Calculated properties

compound & space group & case & theory & remark & volume [Å³/atom] & experiment \\
\hline
NaCu2VSe4 & P-42m & - & PET-OMAD-S (machine-learned potential) & - & 26.8 & - \\
Ru3Ni & Pmm2 & - & PBEsol & - & 12.7 & - \\
ZrRuC & P-62m & - & PET-OMAD-S (machine-learned potential) & - & 12.4 & - \\
MoAu3 & Pmmn & - & r2SCAN & doubtful & 17.4 & - \\
Ta2MoO8 & Cmm2 & - & r2SCAN & - & 13.8 & - \\
CaAgRhH6 & F-43m & +1.5% uniaxial strain along [001] & PET-OMat-S (machine-learned potential) & - & 9.7 & - \\
LaRu2GeP & I4mm & (001) in-plane biaxial strain of -1% & HSE06 & - & 17.4 & - \\
L12 TiCo3 & - & (110) in-plane biaxial strain of +1.2% & r2SCAN & doubtful & 11.7 & unstrained TiCo3 (Pm-3m): volume 11.80 Å³/atom (diffraction) \\
Zn2SnSiN4 & I-4 & (001) in-plane biaxial strain of +2% & r²SCAN+D3(BJ) & - & 11.8 & - \\
CsHgInCl6 & P312 & - & PBEsol & - & 33.6 & - \\
KRbSe & F-43m & - & PBEsol & - & 39.2 & - \\
PNO & P-4 & - & PBEsol & - & 12.7 & - \\